crystal & space group & system & experimental value & method & remark & result \\
\hline
hcp Ta & P63/mmc & - & - & DFT-PBEsol & - & N(E) within ~0.2 eV of E_F 1.259 states/eV per atom; ΔE vs. BCC 288.5 meV per atom \\
TiSiO4 & Cmmm, no. 65 & -0.75% [100] uniaxial strain & - & DFT-PBE & - & calculated E_g 1.06 eV \\
stannite-type Cu2ZnSnSe4 & - & (001) in-plane biaxial strain of -1.6% & unstrained Cu2ZnSnSe4 (I-42m): volume 22.93 Å³/atom (diffraction) & DFT (LDA) & - & average volume per atom 21.8 Å³/atom \\
Sc3Ga2AlN6 & Cm, no. 8 & (100) in-plane biaxial strain of -0.8% & - & DFT-PBE & - & frequency of the lowest Γ-point optical mode (negative values denote imaginary frequencies) 114.0 cm⁻¹; orientationally averaged electronic relative permittivity ε_r,∞ 6.309; polarization-averaged long-wavelength refractive index 2.512 \\
ZrS2 & P42/nmc, no. 137 & - & ZrS2 (P-3m1): highest zone-centre phonon 335 cm⁻¹ (Raman at room temperature) & DFT-PBE & without LO-TO splitting & highest phonon wavenumber at q = 0 (without LO–TO splitting) 361 cm⁻¹ \\
SrGaSiH & P3m1, no. 156 & - & a = 4.188, c = 5.003 Å (diffraction) & DFT-PBE & - & calculated density 4.076 g/cm^3; mean distance to the closest neighbouring atom 2.122 Å; lattice parameter a 4.192 Å; lattice parameter c 4.992 Å; ⟨d⟩ from the Si site to its 3 NNs 2.476 Å \\
Ca2YV3O8 & P-1, no. 2 & - & - & DFT-r2SCAN & - & maximum local spin moment 1.840 μB \\
Fe3Pd2BiAs & Fd-3m, no. 227 & - & - & DFT-PBE & - & magnetic moment per atom 1.10 Bohr magnetons per atom \\
NaO3Cl & P21/m, no. 11 & - & NaO3Cl (cubic, P213): shear modulus 13.56 GPa (298 K, Hill average of single-crystal constants, resonance), Poisson's ratio 0.277 (298 K, Hill average of single-crystal constants, resonance), longitudinal speed of sound 4.209 km/s (298 K, Hill average of single-crystal constants, resonance), transverse speed of sound 2.358 km/s (298 K, Hill average of single-crystal constants, ultrasonic pulse) & DFT-PBEsol & - & polycrystalline shear modulus in the Voigt-Reuss-Hill approximation 6.83 GPa; Young's modulus (Voigt–Reuss–Hill average) 18.75 GPa; Poisson's ratio (Voigt–Reuss–Hill average) 0.373; polycrystalline longitudinal elastic wave velocity v_l 3.646 km/s; S-wave velocity of the polycrystalline material 1.640 km/s \\
Sn2Si3C4Ge & R3m, no. 160 & at 6 GPa & - & optB88-vdW & - & average volume per atom 14.3 Å³/atom \\
β-quartz GeO2 & P6222, no. 180 & - & GeO2 (rutile, P42/mnm): band gap 4.68 eV & HSE06@PBE & - & calculated E_g 5.25 eV \\
Na2PtO2 & Immm, no. 71 & +1.5% [001] uniaxial strain & - & DFT-r2SCAN & - & total (electronic + ionic) dielectric constant 8.3 \\